HSE06@PBE gives monoclinic yttrium lutetium tantalum oxide (YLuTa₂O₈) (space group C2, No. 5) (+2.4% equibiaxial strain in (001)) a calculated smallest direct gap of 6.267 eV.

HSE predicts that hexagonal Hf₃Si₃N₈ (space group P6̄, No. 174) has a calculated smallest direct gap of 3.451 eV.

GGA-PBEsol predicts that tetragonal lead strontium titanium oxide (PbSrTi₂O₆) (space group P4mm, No. 99) (under uniaxial strain of -1.5% in the [110] direction) has a volume of 12.0 Å3/atom.

GGA-PBE predicts that c-boron monoarsenide (remark: without LO-TO splitting) has a highest Γ-point phonon frequency of 679 cm-1. In experiments on it, the highest zone-centre phonon is 697.7 cm⁻¹ (zinc blende, single crystal, Raman spectroscopy).

MACE-MPA-0 (machine-learned potential) gives B5AlN5P (space group P3m1) a minimum optical phonon frequency ω_min at the Γ point (imaginary modes negative) of 136.9 cm-1.

PET-OMat-S (machine-learned potential) gives Si2HfMo2N5 (space group R3m) (remark: without LO-TO splitting) a highest Γ-point phonon frequency of 737 cm-1.

GGA-PBEsol predicts that BaNiSTe (space group Pmm2) (at 1 GPa) has a volume of 24.2 Å3/atom.

GGA-PBE gives orthorhombic ordered Nb₀.₅Ta₀.₅Si (space group Pmm2, No. 25) (-3% strain along [001], no Poisson relaxation) a density of electronic states g(E) within roughly 0.2 eV on either side of the Fermi level of 0.384 states/eV per atom, a mean Fermi velocity ⟨vF⟩ of 6.928 10⁵ m/s, a strain energy per atom of 10.60 meV/atom and a σ (uniaxial, tension positive) of -7.138 GPa.

GW (G0W0 from PBE) gives Al2S3 (space group R3) a calculated smallest direct gap of 3.535 eV. Experiment gives Al2S3 (P61) a band gap of 4.1 eV.

BKS (force field) gives α-quartz silicon(IV) oxide (+1% equibiaxial strain in (0001)) a strain energy per atom of 0.733 meV/atom and an average in-plane stress (tensile positive) of 0.907 GPa.

LDA predicts that A15 Zr3Au (space group Pm-3n) has a volume of 19.7 Å3/atom. As measured, it has a volume of 20.64 Å³/atom (diffraction).

GGA-PBEsol gives orthorhombic AgSrPO₄ (space group Cmcm, No. 63) a hole effective mass mh* harmonically averaged over directions of 1.462 m_0.

GGA-PBE predicts that B20 NiSi (space group P213) (+2% uniaxial strain along [001], other dimensions held) has an average distance from each atom to its closest neighbor of 2.378 angstrom, a shortest Si–X distance (X in the first shell) of 2.378 angstrom and a d_max from Si to its first coordination shell of 2.486 angstrom.

AM05 predicts that cubic RuSe₂ (ruthenium diselenide) (space group Pa3̄, No. 205) has a minimum optical phonon frequency ω_min at the Γ point (imaginary modes negative) of 134.8 cm-1.

GGA-PBE predicts that trigonal yttrium aluminum nitride (YAl₂N₃) (space group P3̄m1, No. 164) has an isotropic shear modulus μ (Hill approximation) of 115.0 GPa, a Hill-averaged Young's modulus of 289.6 GPa, an elastic stiffness coefficient c11 of 371.7 GPa, an elastic stiffness coefficient c12 of 132.0 GPa and an elastic stiffness coefficient c13 of 80.18 GPa.

r²SCAN+SOC gives zincblende aluminium antimonide (at the lattice parameters of GaSb) a calculated bandgap of 1.30 eV. As measured, unstrained AlSb (sphalerite, F-43m) has a band gap of 1.58 eV (300 K, indirect).